Calculated properties

[r2SCAN] CuZnO2 in R3m: density = 5.827 g/cm3, mean NN distance = 1.945 Å, unit cell dimension a = 3.195 Å, c = 31.12 Å, mean distance between the copper site and the 4 closest atoms = 1.945 Å
[PBEsol] AlB2-type ZrB₂: density = 6.191 g/cm3, mean NN distance = 2.058 Å, unit cell dimension a = 3.156 Å, c = 3.508 Å, mean distance between the zirconium site and the 12 closest atoms = 2.529 Å [measured: density = 6.17 g/cm³ (ceramic, hot-pressed), a = 3.169, c = 3.532 Å (C32)]
[PBEsol] V in Im-3m, +1.5% biaxial strain in the (110) plane: density = 6.475 g/cm3, mean NN distance = 2.540 Å, minimum distance from V to its nearest neighbors = 2.540 Å, distance from vanadium to the furthest atom in its first coordination sphere = 2.601 Å, strain perpendicular to the (110) plane = -2.083 % [measured: unstrained V (Im-3m): density = 6120 kg/m³ (323 K)]
[PBE] Ga₂PAs in R3m, 12% unlike-species pairs, R3m ordering: density = 4.566 g/cm3, mean NN distance = 2.418 Å, unit cell dimension a = 3.992 Å, c = 77.56 Å
[PBE+D3(BJ)] MoTiS₂Se₂ in Pm: density = 5.432 g/cm3, mean NN distance = 2.448 Å, unit cell dimension a = 5.740 Å, lattice parameter b = 3.259 Å, c = 6.297 Å, ∠(a, c) of the conventional cell = 108.3 deg
[LDA] Mg2Co3Ni3C2 in P4mm: density = 6.893 g/cm3, mean NN distance = 1.999 Å, unit cell dimension a = 3.713 Å, c = 7.434 Å
[PBEsol] HfTaZrN3 in P3m1: density = 12.21 g/cm3, mean NN distance = 2.217 Å, unit cell dimension a = 3.165 Å, c = 7.723 Å, mean distance between the zirconium site and the 6 closest atoms = 2.276 Å
[rev-vdW-DF2] LaAgNCl in R3m: density = 6.058 g/cm3, mean NN distance = 2.604 Å, unit cell dimension a = 3.859 Å, c = 18.89 Å, mean distance between the lanthanum site and the 3 closest atoms = 2.420 Å
[PBE+D3(BJ)] Ta2SSe3 in Cm: density = 8.450 g/cm3, mean NN distance = 2.523 Å, unit cell dimension a = 11.78 Å, lattice parameter b = 6.774 Å, c = 7.338 Å, ∠(a, c) of the conventional cell = 122.1 deg
[r2SCAN] TaNbGe4 in F222: density = 9.612 g/cm3, mean NN distance = 2.617 Å, unit cell dimension a = 4.979 Å, lattice parameter b = 8.825 Å, c = 8.875 Å, mean distance between the tantalum site and the 10 closest atoms = 2.817 Å
[PBEsol] InMgGe in F4̄3m: density = 4.933 g/cm3, mean NN distance = 2.850 Å, unit cell dimension a = 6.582 Å, mean distance between the magnesium site and the 4 closest atoms = 2.850 Å
[PBEsol] PbLi₃ in Fm3̄m: density = 5.247 g/cm3, mean NN distance = 2.862 Å, unit cell dimension a = 6.609 Å, mean distance between the lead site and the 8 closest atoms = 2.862 Å [measured: density = 5.06 g/cm³ (β-Li3Bi type, X-ray density, X-ray diffraction), a = 6.687 Å (295 K, X-ray diffraction)]
[r2SCAN] Rb2AgTaS4 in Fddd: density = 4.037 g/cm3, mean NN distance = 2.618 Å, unit cell dimension a = 5.960 Å, lattice parameter b = 13.70 Å, c = 23.69 Å, mean distance between the rubidium site and the 8 closest atoms = 3.600 Å [measured: a = 5.953, b = 13.56, c = 23.5 Å (diffraction, on the paper's own axes)]
[PBEsol] WTiYbO₆ in P4mm: density = 7.411 g/cm3, mean NN distance = 1.941 Å, unit cell dimension a = 3.804 Å, mean distance between the titanium site and the 5 closest atoms = 1.922 Å
[PBEsol] Nb₂O₅ in P2/m: density = 4.590 g/cm3, mean NN distance = 1.920 Å, unit cell dimension a = 3.836 Å, lattice parameter b = 3.848 Å, c = 6.748 Å, ∠(a, c) of the conventional cell = 105.1 deg [measured: density = 4.55 g/cm³ (H-Nb2O5), a = 21.08, b = 3.83, c = 19.33 Å (298 K, powder X-ray diffraction, on the paper's own axes)]
[PBEsol] cubic SrCl₂: density = 3.181 g/cm3, mean NN distance = 2.995 Å, unit cell dimension a = 6.917 Å, mean distance between the chlorine site and the 4 closest atoms = 2.995 Å [measured: density = 3.052 g/cm³ (cubic, 298 K), a = 6.974 Å (295 K)]